Ce₂AcNpO₈ [Pmmm] / r2SCAN shifted to the HSE06 gap / zero-frequency electronic refractive index 2.28 / clamped-ion dielectric permittivity ε(∞) 5.19 / refractive index n (λ = 589 nm) 2.38 / static electronic birefringence 0.196 / 589 nm birefringence 0.215 / Abbe value 14
hexagonal potassium antimonide / r2SCAN+rVV10 shifted to the HSE06 gap / refractive index at 589 nm (E ⊥ c) 3.32 / refractive index n in the crystallographic c direction at λ = 589 nm 3.78
Nb₃V₈Sn [P3m1] / r2SCAN / E_form -0.04 eV per atom
YbMnGe [Pnma] / r2SCAN / unscreened free-electron (Drude) plasma energy 1.09 eV / minimum unscreened plasma energy over polarizations 0.91 eV / lowest plasmon energy 14.86 eV / fraction of incident sunlight absorbed by an opaque specimen 54 % / T_lum (film thickness 10 nm) 27 % / hyperbolic bandwidth 0.00 eV
C15H15F2N3O4S [P-1] / r2SCAN+rVV10 / average Bader volume of C 9.6 Å3 / average Bader volume of H 5.8 Å3 / average Bader volume of O 17.3 Å3 / average Bader volume of N 11.6 Å3 / average Bader volume of S 17.9 Å3 / average Bader volume of F 14.9 Å3
Sr2FeGaO5 [Cmc21] / HSE06 / theoretical Eg 3.62 eV
C₁₀H₄Br₂N₄S₄ [P2₁/c] / r2SCAN+rVV10 / volume per atom 14.8 Å³/atom [measured: volume 15.41 Å³/atom (296 K, diffraction)]
RbGdSe₄ [P4/nbm] / r2SCAN+rVV10 / average electron effective mass 0.55 m0
Ca₃BN₂I₃ [R32] / HSE06 / theoretical Eg 4.67 eV
Pt₈ZnAl₂ [C2/m] / r2SCAN / CIELAB lightness L* 83 / CIELAB a* 0.00 / b* 4 / C*ab 4
Cs₄CaNi₃F₁₂ [R3̄m] / r2SCAN+U / bulk/shear modulus ratio 2.03 / longitudinal sound velocity 4.22 km s⁻¹ / S-wave velocity VS 2.30 km s⁻¹ / Debye-averaged speed of sound 2.57 km s⁻¹ / Debye temperature θD 298 K / minimum phonon thermal conductivity 0.75 W m-1 K-1
AgInMo2O8 [P-3m1] / r2SCAN / Mo-site Vzz 2.12 ×10²¹ V/m² / η of the EFG at Mo 0.00 / Mo quadrupolar coupling constant CQ (absolute value) 1.13 MHz / highest Mo NQR frequency 0.339 MHz
Li₂SrSnO₄ [I4̄2m] / r2SCAN / E above hull 48 meV/atom / E_coh 4.71 eV per atom / theoretical density 4.65 g/cc / formation energy per atom including spin-orbit coupling -2.257 eV per atom
Tl₂TiS₃ [P2₁/m] / r2SCAN+rVV10 shifted to the HSE06 gap / zero-frequency electronic refractive index 3.35 / clamped-ion dielectric permittivity ε(∞) 11.2 / refractive index n (λ = 589 nm) 3.97 / static electronic birefringence 0.136 / 589 nm birefringence 0.629 / threshold energy for direct absorption of 1 per micrometer 1.08 eV
CaCo₂(P₂O₇)₂ [P1] / r2SCAN+U / shortest P–O bond length 1.48 Å / shortest Co–O bond length 1.92 Å / shortest Ca–O bond length 2.18 Å
NiV₂Se₆ [C2/m] / r2SCAN+rVV10 / ħω_p 1.95 eV / Fermi velocity vF (rms) 3.30 ×10⁵ m/s / λ × ρ0 46.0 ×10⁻¹⁶ Ω m² / smallest intraband plasma frequency 0.58 eV / ħω_p (max) 3.05 eV / resistivity × MFP along the best axis 20.5 ×10⁻¹⁶ Ω m²